Simulation summary

GW (G₀W₀@PBEsol) gives antifluorite Li2Se a theoretical bandgap energy of 4.32 eV.
hybrid DFT (HSE06) gives a sheet of SnC a theoretical bandgap energy of 2.00 eV.
PBEsol0 predicts that AlGa3P3As in Amm2 has a theoretical bandgap energy of 2.57 eV.
HSE06@PBE gives a sheet of ordered GaTe0.5Se0.5 in R3m (2 ML) a theoretical bandgap energy of 1.58 eV. Measurements on GaTe0.5Se0.5 (alloy, monoclinic, C2/m) find a band gap of 1.8 eV (nanostructure, photoluminescence).
hybrid DFT (HSE06) gives a (11-20) film of ordered InP0.5Sb0.5 (~9 Å thick ({110} of the parent cubic lattice), outermost Sb replaced by Bi) a theoretical bandgap energy of 1.47 eV.
DFT-PBEsol gives Ni5 Pd2(100) in C2/m (d_slab = 4.0 Å) a theoretical bandgap energy of 0.00 eV.
HSE06@PBE predicts that ordered Ag2Se0.5Te0.5 in Pc has a theoretical bandgap energy of 0.21 eV.
GW (G₀W₀@PBE) gives Cs2 F6 Zr1 in P-3m1 a theoretical bandgap energy of 10.95 eV.